r2SCAN+SOC predicts that Ge2Si (Imma, no. 74) has a volume of 21.8 Å³/atom.
DFT-HSE06 predicts that WMoPtNi (Pmmm, no. 47) has a volume of 14.0 Å³/atom.
rev-vdW-DF2 predicts that BaSe3 (P-421m) has a calculated smallest direct gap of 0.986 eV. Measurements on BaSe3 (P-421m) find a smallest direct gap of 1.7 eV (powder, optical absorption edge).
PET-OMat-S (machine-learned potential) gives YAl2B2N5 (Imm2, no. 44) a volume of 9.6 Å³/atom.
HSE06+D3(BJ) gives Hf4VS6Se4 (P3m1, no. 156) a net magnetic moment of 0.07 μB/atom.
DFT-r2SCAN gives In3Ga2AsP4 (Imm2, no. 44) a lowest optical phonon at the zone centre (negative if imaginary) of 48.59 cm⁻¹, a mean lattice thermal conductivity at 300 K of 20.87 W/(m K) and a mean lattice thermal conductivity at 300 K with a single isotope of each element of 21.11 W/(m K).
r2SCAN+rVV10 gives InAl4N2P3 (R3m) (+1% biaxial strain in the (10-10) plane) (remark: doubtful: the gap is so narrow that the bands may be crossed or inverted) a calculated smallest direct gap of 0.021 eV.
optB88-vdW gives C11b Cr2Al (I4/mmm, no. 139) ((110) biaxial strain, ε = +0.8%) a density of states within about 0.2 eV of the Fermi level of 0.867 states/eV per atom, a mean Fermi velocity of 2.708 10⁵ m/s, an energy relative to the unstrained cell of 1.721 meV/atom and a mean in-plane stress, positive in tension of 2.826 GPa.
LAK gives BaScAu2 (P4/mmm, no. 123) a density of states within about 0.2 eV of the Fermi level of 0.898 states/eV per atom and a mean Fermi velocity of 3.898 10⁵ m/s.
MS2 predicts that NbZn2Mg (P4/mmm, no. 123) (keeping the NbZn2Al lattice) has a density of states within about 0.2 eV of the Fermi level of 0.425 states/eV per atom and a mean Fermi velocity of 4.462 10⁵ m/s.
DFT-PBEsol predicts that W2IrCuAl2 (F222, no. 22) has a density of 12.68 g/cm³, a mean distance to the nearest neighbour of 2.509 Å, a lattice constant a of 4.877 Å, a lattice constant b of 7.871 Å, a lattice constant c of 9.244 Å and a mean distance from the W site to its first shell of neighbours of 2.570 Å.
Stillinger-Weber (force field) predicts that Zn3SSe2 (I-4m2, no. 119) (under biaxial strain of +2.4% in the (001) plane, other dimensions fixed) has an energy relative to the unstrained cell of 12.41 meV/atom and a mean in-plane stress, positive in tension of 3.665 GPa.
DFT-HSE06 gives WIr2Rh (Cmcm, no. 63) a formation energy of -0.40 eV/atom.
WC predicts that BaMnWO6 (P312) has a hole mass (harmonic mean over directions) of 1.709 m_e and a largest spin moment on one atom of 2.639 μB.
SevenNet-l3i5 (machine-learned potential) predicts that Mn4AlC (I422, no. 97) (remark: without LO-TO splitting) has a highest zone-center phonon frequency of 514 cm-1.
MACE-MPA-0 (machine-learned potential) predicts that Zr2CN (P6_3/mmc, no. 194) has a volume of 12.9 Å³/atom.